According to EAM (force field), L12 PdAu$_{3}$ (Pm$\bar{3}$m) has an isotropic shear modulus μ (Hill approximation) of 33.56 GPa, a Hill-averaged Young's modulus of 94.60 GPa, a single-crystal elastic constant C11 of 198.1 GPa, a single-crystal elastic constant C12 of 161.4 GPa, a single-crystal elastic constant C44 of 50.34 GPa and a Poisson's ratio (Voigt–Reuss–Hill average) of 0.409. According to PBEsol, hexagonal WO$_{3}$ (P6/mmm) (+3% strain along the [1$\bar{1}$00] axis, no transverse cell relaxation) (remark: doubtful) has a hole conductivity effective mass (directional harmonic mean) of 1.896 m_e and an energy difference ΔE with respect to the unstrained lattice of 15.22 meV per atom. At the HSE06@PBE level, Ag3IBr2 (P-3m1) shows a calculated bandgap of 1.75 eV. In the lab, Bi2 Ge1 Te4 (R-3m) at ambient pressure shows a volume of 29.61 Å³/atom (diffraction). According to r2SCAN+rVV10, Bi2 Ge1 Te4 (R$\bar{3}$m) (at 2 gigapascals) has an average volume per atom of 30.9 Å3/atom. According to PET-OMAD-S (machine-learned potential), Co4 Hf1 Si4 Zr1 (C2/m) (-1% (100) biaxial strain) has an energy difference ΔE with respect to the unstrained lattice of 2.617 meV per atom and a half-trace of the in-plane stress tensor (compression negative) of -3.259 GPa. Measurements on SnS2 (P63mc) find a band gap of 2.22 eV (4-layer polytype, optical absorption). According to HSEsol, 4H-SnS2 (P63mc) has a calculated bandgap of 1.88 eV. At the rigid-ion Morse (force field) level, Mg5 O7 Zn2 (I4/mmm) (remark: without LO-TO splitting) shows a highest optical phonon frequency at Γ of 697 1/cm. At the PBE+D3(BJ) level, Ga4SeS3 (P3m1) (+0.75% biaxial strain in the (0001) plane) shows an average volume per atom of 22.7 Å3/atom. In the lab, unstrained Ba1 S1 (B1, rock salt, Fm-3m) shows a refractive index of 2.155 (at 589 nm). In the lab, unstrained Ba1 S1 (rock-salt, Fm-3m) shows an electronic permittivity of 4.5. According to PBEsol, Ba1 S1 (Fm$\bar{3}$m) (at the lattice parameters of PbS) (remark: doubtful) has a one-third of the trace of the high-frequency dielectric tensor of 6.300 and a mean long-wavelength refractive index of 2.510. At the LDA level, CoSi (F-43m) shows a mean density of states in a window of roughly ±0.2 eV centred on E$_{F}$ of 0.491 states/eV per atom. According to LDA, B2 AlCo (Pm-3m) (remark: doubtful) has an avg. Fermi velocity v$_{F}$ of 2.930 10⁵ m/s. At the PET-OMat-S (machine-learned potential) level, Cr1 Hg6 (Fm$\bar{3}$m) (remark: without LO-TO splitting) shows a highest optical phonon frequency at Γ of 106 1/cm. According to HSE06@PBE, Li2TaNbO6 (R-3) (+2% uniaxial strain along [1-100], other dimensions held) has a calculated E$_{g}$ (direct) of 4.848 eV. According to PBEsol, Ge1 Hf1 Ni1 Si1 (Pm) has a Hf-site bond length averaged over the 12 nearest neighbours of 2.902 Å. According to PBE, Ba1 Hf2 O6 Sr1 (P4/mmm) has a calculated bandgap of 3.78 eV. According to PBE, CuAu-I-type Ga$_{2}$SbAs (+1.6% (110) biaxial strain) (remark: without LO-TO splitting) has a highest optical phonon frequency at Γ of 228 1/cm.